RPBE gives SbSBr in Pnma (remark: it relaxed far from the starting structure) an enthalpy of formation of -0.4 eV per atom. GGA-PBE gives CsDyZnTe3 in Cmcm a mean atomic volume of 38 Å^3/atom. When CsDyZnTe3 (Cmcm) is measured, the volume is 35.46 Å³/atom (153 K, diffraction). diffusion Monte Carlo predicts that ScCl3 in R-3 (based on the r²SCAN-rVV10 crystal structure) has an energy required to separate the solid into free neutral atoms of 4.37 eV per atom. Experiment gives it a cohesive energy of 4.45 eV per atom (heats of formation). AM05 predicts that α-WB in I41/amd has a G_iso of 223 GPa, an effective isotropic Young modulus Y of 557 GPa, an aggregate Poisson's ratio of 0.247, an elastic tensor component C11 of 600 GPa, an elastic tensor component C12 of 253 GPa and an elastic tensor component C13 of 244 GPa. When WB (β, orthorhombic Bf CrB-type, Cmcm) is measured, the Young's modulus is 608 GPa. optB88-vdW predicts that L12 Fe3Pt has an a of 3.731 Å. As measured, it has a = 3.727 Å (Cu3Au type (L1_2)). PBE+U predicts that gillespite (BaFeSi4O10) has an a of 7.612 Å and a length of lattice vector c of 16.442 Å. In experiments on it, a = 7.52, c = 16.08 Å. vdW-DF2 gives α-AlO(OH) an elastic tensor component C33 of 216 GPa, an elastic tensor component C44 of 87.4 GPa and an elastic tensor component C66 of 107 GPa. r²SCAN0 predicts that 1T-ZrSe2 has a calculated direct gap Eg^dir of 2.76 eV. In experiments on it, the smallest direct gap is 1.61 eV. r²SCAN predicts that wolframite InTaO4 in P2/c has a G_iso of 76.1 GPa, an effective isotropic Young modulus Y of 202 GPa, an aggregate Poisson's ratio of 0.323, an elastic tensor component C11 of 274 GPa, an elastic tensor component C12 of 158 GPa and an elastic tensor component C13 of 157 GPa. vdW-DF-cx gives CdCl2-type NiCl2 a mean atomic volume of 19 Å^3/atom. As measured, it has a volume of 20.31 Å³/atom (diffraction). MS2 gives alpha-NbO2 in I41/a a calculated VBM–CBM gap of 0.7 eV. In experiments on it, the band gap is 0.88 eV. rev-vdW-DF2 predicts that Fe2(SeO3)3 in P63/m has a mean atomic volume of 14 Å^3/atom. As measured, it has a volume of 14.04 Å³/atom (293 K, diffraction).